Computed values

At the HISS level, alpha-PbO2-type GeO₂ shows an average volume per atom of 8.9 Å³/atom. As measured, GeO2 (P42/mnm) has a volume of 9.20 Å³/atom (diffraction).
According to DFT (PBEsol), Ba₇SrS₈ [P6̄m2] has an average volume per atom of 30.6 Å³/atom.
According to MACE-MPA-0 (machine-learned potential), Cd₂AlIn₃O₈ [R3̄m] has an average volume per atom of 13.5 Å³/atom.
At the OFR2 level, Y₂LuAu₅ [Amm2] shows an average volume per atom of 21.2 Å³/atom.
At the DFT (LDA) level, Sn2Te2Se [R-3m] shows an average volume per atom of 28.3 Å³/atom.
At the mBEEF level, ZnSiAsP [I2₁2₁2₁] shows an average volume per atom of 20.1 Å³/atom.
At the PET-MAD-S 1.6 (machine-learned potential) level, Mg₄RhCu [I422] shows an average volume per atom of 17.9 Å³/atom.
At the PET-MAD-S 1.6 (machine-learned potential) level, RbTlIn₂I₄ [P2/m] shows an average volume per atom of 44.4 Å³/atom.
At the optB86b-vdW level, Ta₆OsRu [P4/mmm] shows an average volume per atom of 16.8 Å³/atom.
According to r²SCAN+D3(BJ), LiBa₂CuP₂ [P6̄m2] has an average volume per atom of 23.9 Å³/atom.
At the DFT (r2SCAN) level, Ga₄Al₂PSb₅ [R3] shows an average volume per atom of 27.5 Å³/atom.
At the DFT (r2SCAN) level, Zr₁₂Al₅InN₆ [P6̄2m] shows an average volume per atom of 16.6 Å³/atom.
At the r²SCAN+D3(BJ) level, HfZr3S8 [R-3m] shows an average volume per atom of 23.1 Å³/atom.
According to hybrid DFT (HSE06), Ag₅Sn [R32] has an average volume per atom of 18.6 Å³/atom.
At the DFT (PBEsol) level, LuVO₃ perovskite shows an average volume per atom of 10.6 Å³/atom.
According to PET-OMAD-S (machine-learned potential), Ba₂Sr₂SeTe₃ [Cmmm] has an average volume per atom of 37.4 Å³/atom.
According to DFT (PBEsol), Lu₂NBi [P4/nmm] has an average volume per atom of 21.3 Å³/atom.
At the rev-vdW-DF2 level, Zr₂TiVTe₈ [C2/m] shows an average volume per atom of 27.6 Å³/atom.
According to DFT (PBEsol), CsNaTlBi [R3m] has an average volume per atom of 39.3 Å³/atom.
At the r²SCAN+D3(BJ) level, NbSn [Cmcm] shows an average volume per atom of 20.3 Å³/atom.
At the PET-MAD-S 1.6 (machine-learned potential) level, In₄AlPAs₄ [I4̄m2] shows an average volume per atom of 26.7 Å³/atom.
According to DFT (r2SCAN), Ba₂MnN₄ [Fmmm] has an average volume per atom of 15.6 Å³/atom.
According to MACE-MPA-0 (machine-learned potential), Zr₄SnC₂Sb [Amm2] has an average volume per atom of 17.9 Å³/atom.
According to DFT (r2SCAN), ceria (CeO2) [Fm-3m] has an average volume per atom of 13.4 Å³/atom. As measured, it has a volume of 13.18 Å³/atom (298 K, diffraction).